Calculated properties

Ca₂GeMg₂Si (Imma, no. 74)
functional: revPBE0
theoretical VBM–CBM gap: 1.17 eV

CdCu₄S₈Sn₂Zn (C2, no. 5)
functional: DFT-r2SCAN
me*: 0.10 mₑ

Hf2WTiO8 (Imm2)
functional: DFT (LDA)
total magnetic moment per atom: 0.14 μ_B/atom

AsNiPZr₂ (P6₃/mmc, no. 194), (112̄0)-oriented surface, film thickness 7.6 Å
functional: BEEF-vdW
work function Φ: 4.21 eV

CuSbSe (Pnma, no. 62), Sb_{Se}⁰ defect, relative to the pure elements, supercell of 24 atoms
functional: DFT-r2SCAN
defect formation enthalpy ΔHf: 0.96 eV

Ba₂H₆Os (Fm3̄m, no. 225), (111)-oriented surface, film thickness 18.4 Å
functional: MACE-MPA-0 (machine-learned potential)
surface energy σ: 0.36 J/m^2

L21 InPd₂Ti, (110)-oriented surface, film thickness 6.7 Å
functional: DFT-r2SCAN
surface energy σ: 1.42 J/m^2

AlAsIn₄Sb₄ (Imm2, no. 44), P_{Sb} defect (site 2 of 4), 1/12 substitution
functional: DFT-r2SCAN
ΔE_sub: -0.19 eV

Bi₂O₆Zn (P3̄1m, no. 162), V_{O}⁰ defect, 27-atom host supercell
functional: DFT-r2SCAN
average displacement of first-nearest-neighbor atoms away from the defect site: 0.249 Å
max. displacement of host atoms: 1.445 Å

CrN₅Nb₂Ta₂ (I4mm, no. 107), (110)-oriented surface, film thickness 8.6 Å
functional: DFT-PBEsol
remark: not the ground state
D(E) averaged from about 0.2 eV below to about 0.2 eV above EF: 0.439 states/eV per atom
spin polarization near EF: -4.08 %
max. atomic spin moment ms: 2.471 μB

CoIr₂Ru (P4/mmm, no. 123)
functional: MACE-MPA-0 (machine-learned potential)
softest optical mode frequency at q = 0 (negative if unstable): 104.6 cm⁻¹

GeO₈Sc₄ (C2/m, no. 12), (100)-oriented surface, film thickness 10.1 Å
functional: HSEsol
remark: doubtful: it includes the strain energy of another functional's geometry
surface energy σ: 1.16 J/m^2

AcBLi₂S₄ (I4̄2m, no. 121), (100)-oriented surface, film thickness 9.5 Å
functional: DFT-r2SCAN
surface energy σ: 0.77 J/m^2

Nb₂O₆Ta (P4₂/mnm, no. 136), (001)-oriented surface, film thickness 17.5 Å
functional: DFT-r2SCAN
surface energy σ: 1.30 J/m^2

ZrTaCSn (P-3m1)
functional: PET-OMAD-S (machine-learned potential)
remark: without LO-TO splitting
top zone-centre optical mode: 639 cm⁻¹

MnO₆Pt₂ (P3̄1m, no. 162)
functional: rev-vdW-DF2
bulk modulus B: 75 GPa

AgP₂ScSe₆ (P3̄1c, no. 163), free-standing 2D crystal, 3-layer-thick film
functional: r2SCAN+D3(BJ)
cleavage energy Ecl: 0.32 J/m^2

Cd₃MgSSe₃ (Cm, no. 8), (010)-oriented surface, film thickness 8.5 Å
functional: HSEsol
electron affinity (EA): 3.88 eV

AsCeORu (P4/nmm, no. 129), (101)-oriented surface, film thickness 10.8 Å
functional: DFT-PBEsol
mean nearest-neighbor separation: 2.336 Å
distance between the top and bottom atomic planes of the slab: 10.28 Å
min. internuclear distance: 2.237 Å

Cd₇Se₃Te₄ (P1, no. 1), Sb_{Te} defect (site 2 of 4), 1/8 substitution
functional: DFT-r2SCAN
ΔE_sub: 1.73 eV

Ti4C2AsP (P-6m2), neutral Ti vacancy (site 2 of 2), 32-atom cell
functional: r2SCAN+D3(BJ)
D(E) averaged from about 0.4 eV below to about 0.4 eV above EF: 0.467 states/eV per atom

PbSe₂Sn (P4/nmm, no. 129), (100)-oriented surface, film thickness 4.4 Å
functional: MS0
electron affinity (EA): 3.38 eV

Hf2MoIn (P4/mmm), (110) surface, 7.2 Å film
functional: DFT-r2SCAN
D(E) averaged from about 0.2 eV below to about 0.2 eV above EF: 1.020 states/eV per atom

Al₂AsIn₃P₄ (C2, no. 5), (100)-oriented surface, film thickness 4.5 Å
functional: DFT-HSE06
theoretical min. direct gap: 1.716 eV

Ba2Sr3Ca (Amm2)
functional: DFT (LDA)
atomic volume: 48.5 Å^3/atom

CNNbTi (C2/m, no. 12), (110)-oriented surface, film thickness 7.8 Å
functional: DFT-r2SCAN
D(E) averaged from about 0.2 eV below to about 0.2 eV above EF: 0.370 states/eV per atom

tetragonal CaO₃Ti
functional: DFT-PBEsol
atomic volume: 11.1 Å^3/atom
experimental value: volume = 11.76 Å³/atom (298 K, diffraction)

AgCaSr (C2/m, no. 12), (001)-oriented surface, film thickness 14.5 Å
functional: r2SCAN+SOC
surface energy σ: 0.56 J/m^2

Mo₂S₈WZr (P6̄m2, no. 187)
functional: optB88-vdW
remark: doubtful: the cell's symmetry or starting geometry may have kept it from a lower structure
D(E) averaged from about 0.4 eV below to about 0.4 eV above EF: 0.142 states/eV per atom

Hf3Cu4Si2 (P-62m), Ag substituting for Cu (12-fold site), 1 in 12
functional: DFT-HSE06
ΔE_sub: 0.61 eV

Cd8Se7Te (Pm), P substituting for Se (site 4 of 5), 1 in 14
functional: DFT-HSE06
remark: doubtful: a missing or small moment may come from starting with too little spin, or none
theoretical widest band gap in the vicinity of the Fermi level: 1.098 eV
theoretical highest occupied to lowest unoccupied eigenvalue gap: 0.000 eV

WMo3P6As2 (Cm), neutral As-on-Mo antisite (site 3 of 3), 36-atom cell, from the pure elements
functional: MACE-MPA-0 (machine-learned potential)
defect formation enthalpy ΔHf: 3.58 eV